Q: What does RPBE give for a freestanding sheet of Se2 Ta1 Te2 W1?
A: The mean density of states in a window of roughly ±0.2 eV centred on E_F is 0.385 states/eV per atom.

Task: estimate the MACE-MPA-0 (machine-learned potential) result for tetragonal La1 Lu1 Mg1 O4 [No. 107] (at 3 gigapascals).
Answer: volume 12.5 A^3/atom

Task: estimate the HSE06@PBE result for orthorhombic ordered Ga0.5Al0.5As0.25P0.75 [No. 42].
Answer: calculated E_g^dir 2.298 eV

Q: What does PBE give for NbP [Fm-3m]?
A: The mean density of states in a window of roughly ±0.2 eV centred on E_F is 0.754 states/eV per atom.

Task: estimate the PBE+D3(BJ) result for monoclinic Mg1 O4 Sn3 [No. 8].
Answer: m_h* (harmonic average over directions) 1.625 m0, isotropic shear modulus μ (Hill approximation) 17.61 GPa, polycrystalline Young's modulus (Hill) 45.43 GPa and VRH Poisson's ratio 0.290

Task: estimate the r2SCAN result for orthorhombic nickel chromate [No. 63].
Answer: maximum atom-resolved spin moment 1.585 μB

Q: What does SevenNet-l3i5 (machine-learned potential) give for hexagonal Al1 C1 Hf1 Nb1 [No. 187]?
A: The volume is 15.8 A^3/atom.

Task: estimate the PBEsol result for AlBNAs [Pmm2].
Answer: volume 12.2 A^3/atom

Q: What does PBE give for cubic Cu1 Ni1 [No. 221]?
A: The total magnetic moment per atom is 0.04 μ_B/atom.

Q: What does PBE give for orthorhombic Co1 Lu1 Rh1 [No. 74] (ε_biax = +3% in the (001) plane)?
A: The mean density of states in a window of roughly ±0.2 eV centred on E_F is 0.999 states/eV per atom, the spin polarization near the Fermi level is -37.18 % and the maximum atom-resolved spin moment is 1.355 μB.

Task: estimate the r2SCAN+rVV10 result for rhombohedral Sb2 Si1 Zn1 [No. 160].
Answer: volume 27.3 A^3/atom

Task: estimate the PET-OMAD-S (machine-learned potential) result for hexagonal silicon dioxide [No. 181] (ε_biax = -0.8% in the (0001) plane).
Answer: E(ε) − E(0) 0.752 meV/atom and average in-plane stress (tensile positive) -1.079 GPa

Task: estimate the GFN1-xTB (tight binding) result for trigonal ordered MoS0.75Se1.25 [No. 156] (ε_biax = -0.8% in the (0001) plane) (remark: doubtful: it relaxed to a cell whose proportions differ from the given one's by over 8%).
Answer: calculated band gap E_g 0.62 eV

Task: estimate the PET-OMat-S (machine-learned potential) result for zinc blende aluminium phosphide [No. 216].
Answer: volume 20.9 A^3/atom

Q: What does PBEsol give for pyrochlore lutetium hafnate?
A: The volume is 12.2 A^3/atom.

Q: What does LDA give for cubic Cu1 Ni2 Sn1 [No. 216]?
A: The volume is 12.4 A^3/atom.
Experimentally, Cu1 Ni2 Sn1 (Fm-3m) has a volume of 13.05 Å³/atom (diffraction).

Q: What does PBEsol give for Y3Sc2InP6 [P3m1] (remark: doubtful: two programs disagree under PBEsol)?
A: The ΔE_f is -1.31 eV per atom.

Task: estimate the PBEsol result for B2 BePd.
Answer: crystallographic density D_x 8.694 g/cm³, nearest-neighbor distance averaged over all atoms 2.428 Å, a-axis lattice constant 2.804 Å and average of the 8 shortest interatomic distances from the Pd site 2.428 Å
In experiments on it, the density is 8.54 g/cm³ (X-ray density) and a = 2.82 Å (CsCl type, 298 K).

Task: estimate the optB88-vdW result for orthorhombic Bi2 Ge1 Se2 Te2 [No. 44].
Answer: ΔE_f -0.15 eV per atom

Q: What does PBE give for monoclinic Cd1 O3 Zn2 [No. 8] ([100] axis strained uniaxially by +2.25%)?
A: The calculated band gap E_g is 0.22 eV.

Q: What does optB88-vdW give for monoclinic Hf1 Si6 Ti1 W1 [No. 3]?
A: The ΔE_f is -0.31 eV per atom.

Q: What does PBE+D3(BJ) give for triclinic NaH4N3C3O4 [No. 2]?
A: The a-axis lattice constant is 3.587 Å, the b lattice parameter is 9.125 Å, the lattice parameter c is 9.168 Å, the crystallographic density D_x is 1.896 g/cm³, the nearest-neighbor distance averaged over all atoms is 1.224 Å and the shortest center-to-vertex distance in the O coordination polyhedron is 0.988 Å.
In experiments on it, a = 3.597, b = 9.126, c = 9.234 Å (on the paper's own axes).

Task: estimate the LDA result for tetragonal strontium magnesium tungstate [No. 87].
Answer: a-axis lattice constant 5.497 Å, lattice parameter c 7.902 Å, crystallographic density D_x 6.668 g/cm³ and nearest-neighbor distance averaged over all atoms 2.054 Å
When it is measured, a = 5.588, c = 7.949 Å (295 K, X-ray diffraction).

Q: What does EAM (force field) give for trigonal Al1 Cu1 Ni1 [No. 156] (remark: doubtful: it relaxed to a cell whose proportions differ from the given one's by over 8%)?
A: The bulk modulus B is 67 GPa.

Q: What does LDA give for trigonal Mn1 Sb2 V1 [No. 164]?
A: The mean density of states in a window of roughly ±0.2 eV centred on E_F is 1.032 states/eV per atom, the Fermi-surface average of v_F is 1.922 10⁵ m/s, the spin polarization near the Fermi level is 19.82 % and the maximum atom-resolved spin moment is 2.810 μB.

Q: What does PBEsol give for ScGaAl2O6 [Cm]?
A: The ΔE_f is -2.82 eV per atom.

Task: estimate the PBEsol result for hexagonal erbium disilicide ([0001] axis strained uniaxially by +2%).
Answer: total magnetic moment per atom 0.74 μ_B/atom

Task: estimate the PET-OMat-S+D3(BJ) (machine-learned potential) result for HgSe [P63mc].
Answer: volume 29.5 A^3/atom
In experiments on HgSe (F-43m), the volume is 28.15 Å³/atom (diffraction).

Q: What does WC give for trigonal ordered GaAs0.5Sb0.5 [No. 156] (remark: without LO-TO splitting)?
A: The top zone-centre optical mode is 253 cm-1.

Task: estimate the HSE06@PBE result for trigonal ordered Hf0.5Zr0.5S1.5Se0.5 [No. 156] ([0001] axis strained uniaxially by +1%).
Answer: calculated E_g^dir 2.284 eV

Q: What does PBEsol give for tetragonal ordered HfSn0.5Si0.25Ge0.25O4 [No. 115] ([110] axis strained uniaxially by +0.8%)?
A: The calculated E_g^dir is 3.287 eV.

Task: estimate the HSE06@PBE result for trigonal ordered In0.75Ga0.25Se [No. 156] ([11-20] axis strained uniaxially by +1%).
Answer: calculated E_g^dir 0.875 eV